At the r²SCAN+rVV10 level, the (100) surface of ordered Ga0.2Al0.8As0.2Sb0.8 (No. 44) (8.6 Å thick film) shows an E_vac − E_VBM of 5.16 eV.
At the r²SCAN+rVV10 level, the (110) surface of CoNi4 (No. 87) (7.8 Å thick film) shows a density of states within about 0.2 eV of the Fermi energy of 1.049 states/eV per atom, a spin polarisation in the vicinity of the Fermi level of -71.08 % and a maximum local spin moment of 2.056 μB.
At the r2SCAN meta-GGA level, a (110) thin film of Au2BiSr2 (with a thickness of about 14 Å, orientation given in the ordered crystal's own axes) shows a density of states within about 0.2 eV of the Fermi energy of 0.280 states/eV per atom.
According to HSE06+D3(BJ), a substitutional Pb impurity at the Se site (site 2 of 2) in 3R-InSe (1 out of 14) has a calculated largest E_g near the Fermi energy of 0.447 eV and a calculated HOMO-LUMO energy gap ΔE_HL of 0.447 eV. As measured, undoped InSe (layered bulk crystal, polytype not specified, R3m) has a band gap of 1.35 eV (optical transmission).
At the r2SCAN meta-GGA level, the (001) surface of Ir2Ni (No. 62) (11.8 Å thick film) shows an avg. NN distance r_NN of 2.548 Å, a vertical distance between the film's topmost and bottommost nuclei of 10.32 Å and a shortest interatomic distance of 2.496 Å.
At the r2SCAN meta-GGA level, the (110) surface of AgBa2 (No. 139) (11.5 Å thick film) shows a work function Φ of 2.32 eV.
According to DFT-LDA, the (100) surface of Li2O3Zr (No. 65) (10.5 Å thick film) has a calculated energy band gap of 2.53 eV. Experimentally, bulk Li2O3Zr (C2/c) has a smallest direct gap of 5.5 eV (powder, UV-vis diffuse reflectance).
At the HSE06 hybrid DFT level, a neutral C vacancy in CCrNNb (No. 123) (32-atom simulation cell) shows a density of states within about 0.4 eV of the Fermi energy of 0.284 states/eV per atom, a M_tot per cell of 0.000 μB and a maximum local spin moment of 2.718 μB.
At the r2SCAN meta-GGA level, a substitutional Pb impurity at the In site in wolframite InNbO4 (1 out of 4) shows a calculated largest E_g near the Fermi energy of 1.712 eV and a calculated HOMO-LUMO energy gap ΔE_HL of 0.000 eV.
At the LDA+U level, BaCuO4 (P-1) (remark: doubtful) shows an electron band mass of 2.71 m_e.
At the HSE06 hybrid DFT level, the (110) surface of AgCu9 (Pmmm) (6.3 Å film) (remark: doubtful: it includes the strain energy of another functional's geometry) shows a γ_surf of 1.18 J/m².
At the r2SCAN meta-GGA level, the (100) surface of NbTaTi (No. 107) (8.2 Å thick film) shows a γ_surf of 2.13 J/m².